Simulation summary

According to GGA-PBEsol, monoclinic tungstic oxide (space group #14) has a volume of 13.7 Å³ per atom. When WO3 (P21/c) is measured, the volume is 13.22 Å³/atom (diffraction).
According to r2SCAN meta-GGA, cubic Nb6SbAl (space group #200) has a volume of 18.0 Å³ per atom.
At the DFT-LDA level, monoclinic PbSi5 (space group #12) (biaxial ε∥ = -1.2%, (001) plane) shows a volume of 22.2 Å³ per atom.
At the GGA-PBEsol level, tetragonal Ag2HgGeTe4 (space group #121) (biaxial ε∥ = +1.5%, (100) plane) shows a volume of 31.5 Å³ per atom.
According to GGA-PBEsol, Sr2GaAl7 (space group P-4m2) has a volume of 21.6 Å³ per atom.
At the r2SCAN meta-GGA level, Cr2MoCo (space group Fm-3m) (remark: doubtful) shows a volume of 12.6 Å³ per atom.
According to r2SCAN+SOC, B19 WIr (space group #51) (biaxial ε∥ = +0.8%, (001) plane) has a volume of 15.0 Å³ per atom. In experiments on unstrained WIr (Pmma), the volume is 14.78 Å³/atom (diffraction).
At the DFT-LDA level, trigonal B2NP (space group #156) (at 4 gigapascals) shows a volume of 8.4 Å³ per atom.
According to r2SCAN meta-GGA, Pt4AlGa3Ge4 (space group P-43m) has a volume of 17.6 Å³ per atom.
According to r2SCAN meta-GGA, rhombohedral Y3O (space group #167) has a volume of 23.3 Å³ per atom.
At the OFR2 level, monoclinic TaNbAsP (space group #7) shows a volume of 16.5 Å³ per atom.
At the r2SCAN meta-GGA level, cubic SrLaAgGe (space group #216) shows a volume of 27.6 Å³ per atom.
According to r2SCAN0, cubic Cu2S (cuprous sulfide) (space group #224) has a volume of 20.0 Å³ per atom. In experiments on Cu2S (P43212), the volume is 15.02 Å³/atom (diffraction).
According to GGA-PBEsol, orthorhombic Ti4MgCd (space group #65) has a volume of 17.8 Å³ per atom.
According to PET-OMAD-S (machine-learned potential), cubic SrPd4Ag (space group #216) has a volume of 17.8 Å³ per atom.
At the HSE06 hybrid DFT level, monoclinic Pb5Te3SSe (space group #8) shows a volume of 32.1 Å³ per atom.
According to GGA-PBEsol, SrMn2P2 (space group Fmmm) has a volume of 16.4 Å³ per atom.
According to GGA-PBEsol, monoclinic Pb2Sn2Se2STe (space group #8) (biaxial ε∥ = +3%, (001) plane) has a volume of 28.8 Å³ per atom.
According to DFT-LDA, trigonal SiBiTe3 (space group #162) has a volume of 31.9 Å³ per atom.
According to GGA-PBEsol, Cu3AsTe4 (space group P-43m) (at 0.5 GPa) has a volume of 25.6 Å³ per atom.
According to SevenNet-l3i5 (machine-learned potential), Ba3Lu4O9 (space group R32) has a volume of 16.4 Å³ per atom. In the lab, Ba3Lu4O9 (R3) shows a volume of 16.24 Å³/atom (diffraction).
According to GGA-PBEsol, rhombohedral SnSiGe2 (space group #160) (biaxial ε∥ = +1.5%, (0001) plane) has a volume of 25.3 Å³ per atom.
At the r2SCAN+rVV10 level, orthorhombic Nb5Ni (space group #65) (at 5 gigapascals) shows a volume of 16.2 Å³ per atom. Measurements on Nb5Ni (Fd-3m) at ambient pressure find a volume of 16.44 Å³/atom (diffraction).
At the GGA-PBEsol level, BeZn3Te4 (space group I-42m) shows a volume of 26.4 Å³ per atom.
According to PET-OMat-S+D3(BJ) (machine-learned potential), orthorhombic GaAl2N3 (space group #71) (at 4 gigapascals) has a volume of 8.5 Å³ per atom.
According to PET-MAD-S 1.6 (machine-learned potential), tetragonal TaNbMo6 (space group #123) (biaxial ε∥ = +2%, (100) plane) has a volume of 16.6 Å³ per atom.
At the r2SCAN meta-GGA level, orthorhombic LiInSSe (space group #24) shows a volume of 24.5 Å³ per atom.
At the r2SCAN meta-GGA level, tetragonal Cd8SeTe7 (space group #111) shows a volume of 34.4 Å³ per atom.
According to PET-OMAD-S (machine-learned potential), monoclinic Ga2AlAsSe3 (space group #8) has a volume of 24.1 Å³ per atom.
According to r2SCAN meta-GGA, monoclinic Ca2O2Cl3 (space group #12) (ε_[100] = -2%, uniaxial) has a volume of 21.5 Å³ per atom.
According to r2SCAN meta-GGA, rhombohedral GaAlB2N4 (space group #160) (at 6 gigapascals) has a volume of 8.2 Å³ per atom.
According to r2SCAN+D3(BJ), PtBr2ClI (space group C2/m) has a volume of 27.1 Å³ per atom.